First-principles data

NaBi<sub>2</sub>O<sub>2</sub>Cl<sub>3</sub> (#139)
functional: an optimally tuned hybrid with spin-orbit coupling
calculated band gap: 4.18 eV

CsRbS (#62)
functional: HSE06
calculated band gap: 3.32 eV

Tl<sub>3</sub>YF<sub>6</sub> (#225)
functional: HSE06
calculated band gap: 3.88 eV

inverse spinel Mg<sub>2</sub>SnO<sub>4</sub> (#74)
functional: r2SCAN
calculated band gap: 3.46 eV

beta-TeI
functional: r2SCAN+rVV10
calculated band gap: 0.91 eV
experiment: band gap = 0.78 eV (β, single crystal, thermal gap from conductivity, electrical conductivity vs temperature)

rhabdophane-type LaPO<sub>4</sub>
functional: r2SCAN
calculated band gap: 5.56 eV
experiment: LaPO4 (P21/c): band gap = 8.7 eV

SrIBr (#57)
functional: HSE06
calculated band gap: 4.82 eV
experiment: SrIBr (Pnma): optical gap = 5.7 eV (78 K)

Rb3Au3As2 (R-3m)
functional: an optimally tuned hybrid with spin-orbit coupling
calculated band gap: 1.83 eV

SiSe2 (P21/c)
functional: HSE06
calculated band gap: 3.11 eV
experiment: SiSe2 (phase not stated): band gap = 2.4 eV

Na2SrSbH (P4/mbm)
functional: HSE06
calculated band gap: 0.84 eV

Tl<sub>2</sub>CuScBr<sub>6</sub> (#225)
functional: HSE06
calculated band gap: 3.36 eV

triclinic IrI2Cl (#2)
functional: HSE06
calculated band gap: 2.37 eV